1. Mg2Cd2TeSe3 (C2): r2SCAN+rVV10 shear modulus 15 GPa, Young's modulus 41 GPa
2. MnTeO3 (Pnma): r2SCAN+U shear modulus 45 GPa, Young's modulus 114 GPa
3. ZrNbB2 (Amm2): r²SCAN shear modulus 173 GPa, Young's modulus 410 GPa
4. TaVC2 (R-3m): GGA-PBEsol shear modulus 232 GPa, Young's modulus 563 GPa
5. TiSBr (Pmmn): r2SCAN+D4 shear modulus 24 GPa, Young's modulus 55 GPa
6. Ba2Cr2Ti4O13 (C2/m): r2SCAN+U shear modulus 75 GPa, Young's modulus 192 GPa
7. B2 RuAl (Pm-3m): r²SCAN shear modulus 117 GPa, Young's modulus 299 GPa; vs experimental value: shear modulus 106 GPa (polycrystal, experimental column of Table 8), Young's modulus 271 GPa (polycrystal, experimental column of Table 8)
8. Mg5VN5 (Pbcm): r²SCAN shear modulus 72 GPa, Young's modulus 181 GPa
9. Tb5Ru2Te2 (Cmce): r²SCAN shear modulus 23 GPa, Young's modulus 63 GPa
10. Mn4Al3 (C2/m): r²SCAN shear modulus 57 GPa, Young's modulus 136 GPa
11. BaGe4O9 (P-6c2): r²SCAN shear modulus 53 GPa, Young's modulus 139 GPa
12. Ca3La3Au4 (Amm2): r²SCAN shear modulus 11 GPa, Young's modulus 31 GPa